Computed values

compound	symmetry	case	theory	remark	result	lab value
fluorite-type Al2Pt	No. 225	under 3 GPa pressure	LDA	-	volume 16.4 Å³/atom	Al2Pt (Fm-3m) at ambient pressure: volume 17.20 Å³/atom (diffraction)
zincblende BeS	-	+1% [110] uniaxial strain, lateral dimensions fixed	PBEsol	-	energy relative to the unstrained cell 0.693 meV/atom; uniaxial stress, positive in tension 1.904 GPa	-
Li3Sb	Fm-3m	+1.6% uniaxial strain along [110]	HSE06@PBE	-	calculated band gap 1.10 eV	unstrained Li3Sb (β, Fm-3m): band gap 1.25 eV
InAlSb2	P-4m2	-2.25% biaxial strain in the (001) plane, other dimensions held	PBEsol	-	energy relative to the unstrained cell 11.56 meV/atom; mean in-plane stress, positive in tension -2.712 GPa	-
GaScN2	R-3m	-	PET-MAD-S 1.6 (machine-learned potential)	-	shear modulus (Hill average) 132.0 GPa; Young's modulus (Hill average) 332.1 GPa; elastic constant C11 444.6 GPa; elastic constant C12 144.8 GPa; elastic constant C13 103.0 GPa; elastic constant C33 470.2 GPa	-
fluorite-type SrCl2	Fm-3m	+0.5% biaxial strain in the (110) plane	PET-MAD-S 1.6 (machine-learned potential)	-	energy relative to the unstrained cell 0.254 meV/atom; mean in-plane stress, positive in tension 0.281 GPa	-
ordered Ga0.75Al0.25P	No. 121	-	HSE06@PBE	-	calculated band gap 2.27 eV	-
AlB2N2P	No. 156	-	PBE	doubtful: the gap is so narrow that the bands may be crossed or inverted	calculated band gap 0.09 eV	-
lime (CaO)	-	(001) plane strained biaxially by +3.6%	HSE06	-	calculated smallest direct gap 5.642 eV	unstrained CaO (NaCl type, Fm-3m): smallest direct gap 6.88 eV (single crystal, 2 K, direct gap at X point)
rock-salt CaS	Fm-3m	at 3 GPa	HSE06@PBE	-	calculated smallest direct gap 4.318 eV	CaS (NaCl type, Fm-3m) at ambient pressure: smallest direct gap 5.34 eV (single crystal, 2 K, direct gap at X point)
ordered Na0.5Li2.5Sb	No. 156	-	HSEsol	-	calculated band gap 1.14 eV	-
antifluorite K2Se	-	under 1 GPa pressure	PBEsol	-	lattice constant a 7.459 Å; density 2.515 g/cm³; mean distance to the nearest neighbour 3.230 Å; shortest distance from K to its first shell of neighbours 3.230 Å; longest distance from K to its first shell of neighbours 3.230 Å; change in volume -4.877 %	K2Se (antifluorite, Fm-3m) at ambient pressure: a = 7.676 Å; K2Se (cubic, Fm-3m) at ambient pressure: density 2.29 g/cm³ (298 K)
B2NP	No. 8	-0.75% uniaxial strain parallel to [010]	PBE+D3	-	volume 9.6 Å³/atom	-
B2 YAu	Pm-3m	-	AM05	-	volume 22.1 Å³/atom	volume 22.54 Å³/atom (diffraction)
ordered Ga0.5Al0.5As	No. 156	+1.2% uniaxial strain parallel to [0001]	PBE0	-	calculated smallest direct gap 2.180 eV	-
cubic perovskite TaKO3	-	(001) plane strained biaxially by +2%	PBEsol	-	volume 13.1 Å³/atom	unstrained TaKO3 (Pm-3m): volume 12.69 Å³/atom (298 K, diffraction)